TiSn3S4Se4 (space group C2/m), uniaxially strained by -1.2% along [001]
functional: WC
calculated band gap: 0.00 eV

Fe6Co5Ni (space group Cmmm), biaxial ε∥ = +0.5%, (001) plane
functional: r2SCAN
longest Co–neighbour distance in the first coordination sphere: 2.470 angstrom
lattice strain perpendicular to the (001) planes: -0.539 %

KCdSb (space group P4/nmm), +1.5% uniaxial strain along [110]
functional: r2SCAN
remark: doubtful
lowest optical-branch frequency at the BZ center (negative for an imaginary mode): 24.03 1/cm

GeSi2O6 (space group C222), biaxial ε∥ = +3.6%, (100) plane
functional: r2SCAN
volume per atom: 15.0 Å³ per atom

Al2O3 (alumina) (space group R3m), uniaxially strained by +1.6% along [0001]
functional: PBE
volume per atom: 9.4 Å³ per atom
expt.: unstrained Al2O3 (R-3c): volume = 8.50 Å³/atom (diffraction)

MnW2Si (space group Fm-3m)
functional: PBEsol
remark: not the ground state
lowest optical-branch frequency at the BZ center (negative for an imaginary mode): 148.4 1/cm

SiSn (space group Imm2)
functional: r2SCAN
volume per atom: 27.1 Å³ per atom

TaWMoAs3 (space group P3m1)
functional: PBE
density of states within about 0.2 eV of the Fermi energy: 0.537 states/eV per atom

PbBr2 (lead bromide), two-dimensional (2D) nanosheet
functional: PBEsol
calculated direct band gap: 3.102 eV

CuZnO2 (space group F-43m)
functional: PBE
E_form: -0.87 eV/atom

LiLaW2O8 (lithium lanthanum tungstate) (space group I-4), biaxial ε∥ = -1%, (001) plane
functional: PBEsol
E_strained − E_unstrained: 1.566 meV per atom
average of the two in-plane principal stresses (tension taken as positive): -1.654 GPa

CuAu-I ordered InGaAs2 (space group P-4m2), at 3 gigapascals
functional: LDA
remark: without LO-TO splitting
top zone-centre optical mode: 262 1/cm

MoSeTe (space group P-6m2), uniaxially strained by +2.25% along [1-100]
functional: PBE+D3(BJ)
average transverse strain: -0.403 %

InAl2Sb3 (space group Cm), Cm order with 50% unlike pairs
functional: PBE
volume per atom: 32.1 Å³ per atom

Pb4HgSeTe4 (space group R3m)
functional: PBE
mass density: 8.049 g/cm³
⟨dNN⟩: 3.108 angstrom
a-axis lattice constant: 4.558 angstrom
cell parameter along the c axis: 55.69 angstrom
average nearest-neighbor distance at the 6-coordinate Hg site: 3.092 angstrom

Sb2Ti2O7 (space group Fd-3m)
functional: r2SCAN
E_form: -2.32 eV/atom

GeSi9 (space group R3m), -2.25% biaxial strain in the (0001) plane, other dimensions held
functional: PBE
E_strained − E_unstrained: 15.18 meV per atom
average of the two in-plane principal stresses (tension taken as positive): -5.471 GPa

Pb3Cd3S2Se4 (space group P4mm)
functional: HSEsol
calculated direct band gap: 1.185 eV

TaMoSe4 (space group P-6m2)
functional: rev-vdW-DF2
volume per atom: 21.3 Å³ per atom

SrInVO4 (space group I4mm)
functional: r2SCAN
calculated band gap: 0.00 eV

Ni3Au3Sn2 (space group Pm), biaxial ε∥ = +0.5%, (001) plane
functional: PBE
E_strained − E_unstrained: 0.351 meV per atom
average of the two in-plane principal stresses (tension taken as positive): 0.470 GPa

MgSb2O6 (magnesium antimonate) (space group P-42_1m)
functional: r2SCAN
E_form: -1.88 eV/atom
expt.: MgSb2O6 (bystromite (tetragonal), P42/mnm): formation enthalpy = -1743 kJ/mol, or -2.007 eV/atom (powder, 298.15 K, high-temperature oxide melt solution calorimetry)

FeCoPtNi (space group Pmmm), +1.6% biaxial strain parallel to (010), zero out-of-plane strain
functional: PET-OMat-S (machine-learned potential)
E_strained − E_unstrained: 8.016 meV per atom
average of the two in-plane principal stresses (tension taken as positive): 6.250 GPa

RuNiBi2 (space group P-3m1), biaxial ε∥ = -0.8%, (0001) plane
functional: PBE
lattice strain perpendicular to the (0001) planes: 0.750 %

Al2SiO5 (space group Cmcm)
functional: PBE+D3
volume per atom: 9.4 Å³ per atom
expt.: Al2SiO5 (P-1): volume = 9.14 Å³/atom (diffraction)

CdIn2GeO6 (space group P-6m2), at 7.5 gigapascals
functional: PBEsol
calculated band gap: 0.00 eV

Ta4NbC5 (space group R-3m), biaxial ε∥ = -1%, (0001) plane
functional: PBE
volume per atom: 11.1 Å³ per atom

SnSeTe, sheet, on the lattice of WSeTe
functional: r2SCAN
remark: doubtful
work function Φ: 5.56 eV

4H-GeC (space group P63mc), +2% biaxial strain in the (0001) plane, other dimensions held
functional: LDA+SOC
CBM effective mass: 0.37 m0

Nb2CN (space group P-3m1)
functional: LAK
volume per atom: 11.2 Å³ per atom

Cd2Bi2Te5 (space group P-3m1), uniaxially strained by +0.75% along [1-100]
functional: rev-vdW-DF2
E_strained − E_unstrained: 0.167 meV per atom
uniaxial stress (+ tensile, − compressive): 0.240 GPa

Fe2PtNi9 (space group P4/mmm)
functional: MACE-MPA-0 (machine-learned potential)
lowest optical-branch frequency at the BZ center (negative for an imaginary mode): 91.31 1/cm